Calculated properties

Crystal; Space group; Case; Functional; Remark; Theoretical smallest direct gap [eV]; experimental value
m-NbLaO4; -; -; PBE; -; 3.860; band gap 4.35 eV (monoclinic fergusonite, powder, UV-vis diffuse reflectance)
Al3GaN4; Pm; uniaxial strain ∥ [100]: -2%; PBE; -; 3.378; Al0.75Ga0.25N (alloy, wurtzite, P63mc): band gap 5.25 eV (film, 300 K, deep-UV photoluminescence)
Al2PAs; R3m; uniaxial strain ∥ [0001]: -0.5%; PBE+D3; -; 2.240; -
Sn2Pd2TiZr; P-4m2; under 2 GPa pressure; PBEsol; -; 0.515; -
AgCu3Br4; P-43m; +2% biaxial strain parallel to (001); HSE06; -; 2.022; -
LiKO8Cl2; R-3m; under 5 GPa pressure; LAK; -; 6.862; -
In3AlO6; R3; -; HSE06@PBE; -; 3.148; -
SnZrPb2S6; Cm; -; HSE06@PBE; -; 2.367; -
GaAlIn2S6; P1; -; PBE0@PBE; -; 3.262; -
Ti2SrGeO6; P4/mmm; -; WC; -; 2.168; -
Pb5SSe4; I4/mmm; -2.25% biaxial strain parallel to (110); PBE; doubtful: the gap is so narrow that the bands may be crossed or inverted; 0.079; -
antifluorite Na2Se; -; uniaxial ε_[001] = +2%, ε⊥ = 0; HSE06@PBE; -; 2.780; -